DFT-PBEsol gives Cu3VSe2Te2 [Cmm2] (P1 order) a computed energy band gap of 0.5 eV.
Tersoff (force field) gives Si-I an atomic volume of 20 Å^3/atom. In the lab, it shows a volume of 20.02 Å³/atom (diffraction).
r2SCAN+rVV10 predicts that ordered TiTe1.25S0.75 [Cm] has a near-Fermi-level density of states (DOS, window half-width ≈ 0.4 eV) of 0.381 states/eV per atom.
BEEF-vdW predicts that ordered AuAl0.5Ga0.5S2 [I222] (remark: doubtful: it relaxed to a cell whose proportions differ from the given one's by over 8%) has a ΔEf of -0.7 eV atom⁻¹.
hybrid DFT (HSE06) predicts that PbCuLa3Se7 [P63] has a computed direct gap Eg,dir of 1.234 eV.
DFT (r2SCAN) predicts that Sn5Zn3 [Pmmm] has a theoretical density of 7.098 g/cm3, an average nearest-neighbor distance ⟨dNN⟩ of 2.906 angstrom, an a-axis lattice constant of 4.143 angstrom, a b-axis length of 5.331 angstrom, a c-axis length of 8.364 angstrom and an average distance from the Zn site to its 12 nearest neighbors of 3.220 angstrom.
DFT (LDA) predicts that CdMn3Ge2 [P6/mmm] has a mL (most magnetic element) of 0.015 μ_B, a Hill-averaged Poisson ratio of 0.221, an aggregate compressional wave velocity VP of 5.094 km/s, a S-wave velocity of the polycrystalline material of 3.049 km/s and a θD from the mean sound velocity of 408.7 K.
PET-MAD-S 1.6 (machine-learned potential) predicts that RuSr2BaSb2O6 [P3m1] has an atomic volume of 16 Å^3/atom.
PET-OMat-S (machine-learned potential) gives SmAgPb [P63mc] (+0.75% shear strain between [1-100] and [0001]) a strain energy Es of 0.190 meV/atom and a shear stress component of 0.304 GPa.
DFT-PBEsol gives Fe5Sn4Si [P4/mmm] an atomic volume of 14 Å^3/atom.
DD-r2SCANH predicts that Pb5Ba3O8 [I4mm] has a computed direct gap Eg,dir of 3.078 eV and a median photon energy hν for optical transitions of 6.465 eV.
DFT (r2SCAN) gives AlPtFe [P63/mmc] a near-Fermi-level density of states (DOS, window half-width ≈ 0.2 eV) of 0.548 states/eV per atom, a spin polarization near the Fermi level of -48.40 % and a largest local spin magnetic moment μ_spin of 3.069 μ_B.
DFT-PBEsol predicts that Nb4Ru5Pt [C2/m] has a ΔEf of -0.3 eV atom⁻¹.
DFT (r2SCAN) gives GaNb4C2P [P-6m2] (at 3 GPa) a reflectivity at 589 nm of 48.24 %, an optical constant n at 589 nm of 3.642, an extinction coefficient k at 589 nm of 2.568, an optical constant n at 193 nm of 2.314 and an extinction coefficient k at 193 nm of 2.323.
B3PW91 gives CHCl3 [P63] (at 8 GPa) a computed energy band gap of 6.6 eV.
r2SCAN+SOC gives Co2VTa3 [Fmm2] (+0.5% axial strain in the [001] direction) a computed energy band gap of 0.0 eV.